Calculated properties

Formula  Space group  System  measured  Method  Result
MnFe2  Fd-3m  -  -  r2SCAN  magnetic moment 1.59 μB per atom
wurtzite boron nitride  -  compare: structure  formation enthalpy -263.2 kJ/mol (powder, 298.15 K, fluorine bomb calorimetry); BN (F-43m): volume 5.91 Å³/atom (diffraction)  LDA  volume V calculated within the local density approximation (LDA) 5.76 Å^3/atom; E_f (LDA) -1.542 eV per atom
TlIn3S5  C2/m  -  -  r2SCAN, without spin-orbit coupling, averaged at 300 K, over all directions  avg. mh* 1.49 m_0
Ni3HfO5  P2_1/m  -  -  r2SCAN+U  magnetic moment 0.00 μB per atom
aluminium phosphate (AlPO4)  I4_1  -  AlPO4 (phase not stated): optical gap 8.1 eV  DD-RSH-CAM  calculated energy gap 9.88 eV
PdZn11  P6_3/mmc  temperature: melting, phases: both  -  ab initio molecular dynamics (r2SCAN, at a learned potential's melting point)  volume per atom of the crystalline phase at the predicted melting temperature (DFT-MD) 14.58 Å^3/atom
YPO4  Pnma  -  YPO4 (I41/amd): optical gap 8.55 eV (powder, 7 K, exciton peak in VUV luminescence excitation spectrum)  DD-r2SCANH with spin-orbit coupling  calculated energy gap 9.50 eV
CuMoS2  P-3  -  -  r2SCAN+rVV10  crystal density 5.76 g/cm^3; E_hull (compound itself excluded from the hull) 86 meV per atom; cohesive energy per atom 4.73 eV per atom; electronic density of states at the Fermi level N(EF) 0.15 per eV per atom